DFT results

According to GW (G0W0@PBE), trigonal Ga4SeS3 [P3m1, #156] ((0001)-plane biaxial strain: -2.4%) has a calculated band gap of 2.42 eV.
According to r2SCAN, orthorhombic CuTaS3 [Pnma, #62] has a calculated band gap of 0.62 eV. Experiment gives it an optical gap of 1.0 eV (roughly, at an unstated temperature, by diffuse reflectance, on a powder).
According to AM05, wurtzite HgTe [P63mc] (at 0.5 GPa) has a calculated band gap of 0.00 eV. Experiment gives HgTe (F-43m) at ambient pressure a band gap of 0.0 eV (300 K).
At the PBEsol level, GeTa2C2Sn [P3m1] shows a calculated band gap of 0.00 eV.
At the PBE level, rhombohedral GdAgS2 [R3m, #160] ((0001)-plane biaxial strain: -1.2%) shows a calculated band gap of 0.20 eV.
At the GW (G0W0@PBEsol) level, β-tellurium trioxide shows a calculated band gap of 2.43 eV. When it is measured, the band gap is 3.25 eV (VF3-type rhombohedral (phase I, beta-TeO3), powder).
According to PBEsol, orthorhombic MgSiN2 [Pna21] (-2% biaxial strain in the (100) plane) has a calculated band gap of 4.22 eV. When unstrained MgSiN2 (wurtzite-type superstructure, orthorhombic, Pna21) is measured, the band gap is 5.6 eV (powder, X-ray absorption and emission spectroscopy).
According to PBEsol, orthorhombic LaZn2 [Imma, #74] ((001)-plane biaxial strain: -0.8%) has a calculated band gap of 0.00 eV.
According to PBEsol, monoclinic CdZn2O3 [Cm, #8] ((001)-plane biaxial strain: +3.6%, cell clamped out of plane) (remark: doubtful: the gap is so narrow that the bands may be crossed or inverted) has a calculated band gap of 0.06 eV.
According to B3LYP, rhombohedral LaN3O6 [R3m, #160] has a calculated band gap of 4.42 eV.
At the r2SCAN level, InGaBi2 [P-4m2] (on the lattice of InGaSb2) shows a calculated band gap of 0.00 eV.
According to HSE03, tetragonal zinc selenide (ZnSe) [I-4m2, #119] (lattice fixed to that of MnSe) has a calculated band gap of 1.84 eV. When unstrained ZnSe (F-43m) is measured, the band gap is 2.6 eV (0 K).
At the PBE level, orthorhombic CsCdF2I [Pmmm, #47] ((001)-plane biaxial strain: +1%, cell clamped out of plane) shows a calculated band gap of 2.12 eV.
At the PBE level, monoclinic ScIn2AlO6 [Cm, #8] (uniaxial [100] strain of -0.5%) shows a calculated band gap of 2.12 eV.
According to PBEsol, tetragonal Al2PAs [P-4m2, #115] has a calculated band gap of 1.11 eV.
According to PBEsol, rhombohedral NaAgClBr [R3m, #160] ((0001)-plane biaxial strain: +1%) has a calculated band gap of 2.04 eV.
According to LDA+SOC, hexagonal tantalum nitride (TaN) [P-6m2, #187] (lattice fixed to that of VN) has a calculated band gap of 0.00 eV. Experiment gives unstrained TaN (ε, hexagonal B35) a band gap of 0 eV (a metal, no gap).
At the TASK level, trigonal Zn2STe [P3m1, #156] (at 0.5 GPa) shows a calculated band gap of 1.57 eV. In experiments on ZnS0.5Te0.5 (alloy) at ambient pressure, the band gap is 2.36 eV.
According to r2SCAN, an ultrathin sheet of carbon (C) (ε_biax = -2.4% in plane) has a calculated band gap of 0.00 eV.
At the HSE06 level, rhombohedral LaYAl2O6 [R32, #155] shows a calculated band gap of 6.28 eV.
According to GW (G0W0@PBE), fluorite CdF2 [Fm-3m] (at 12 GPa) has a calculated band gap of 5.84 eV. When CdF2 (cubic fluorite, Fm-3m) at ambient pressure is measured, the band gap is 8.0 eV.
According to PBE+rVV10L, rhombohedral InAlO3 [R32, #155] has a calculated band gap of 2.32 eV.
At the LDA level, tetragonal HfZrS4 [I-4m2, #119] shows a calculated band gap of 0.16 eV.
At the PW91 level, a sheet of GaTe (+2% uniaxial strain in its plane, at right angles to a shortest lattice vector) shows a calculated band gap of 1.44 eV.
At the PBE level, an ultrathin sheet of MnCdCl4 (lattice fixed to that of MgCdCl4) shows a calculated band gap of 1.97 eV.
At the PBEsol level, Ga2AlN3 [I-4m2] (+1.5% shear strain between [100] and [001]) shows a calculated band gap of 2.38 eV. In the lab, Ga2AlN3 (alloy, P63mc) shows a band gap of 4.09 eV (film, photoluminescence peak).
According to PBEsol, Ag2TaNbO6 [R3] (+2.4% biaxial strain in the (0001) plane) has a calculated band gap of 1.87 eV.
According to r2SCAN, monoclinic TlInN2 [Cm, #8] (+1.5% shear deformation between [001] and [010]) has a calculated band gap of 0.00 eV.
According to PBE+D3(BJ), monoclinic Ti2P2As3Br3 [Cm, #8] has a calculated band gap of 0.00 eV.
At the RPBE level, cubic In4AsN3 [P-43m, #215] shows a calculated band gap of 0.00 eV.
According to PBE, trigonal PbHg5SeTe5 [P3m1, #156] has a calculated band gap of 0.00 eV.
According to HSE06@PBE, BaSnGe3O9 [P-6c2] (at 16 GPa) has a calculated band gap of 5.46 eV.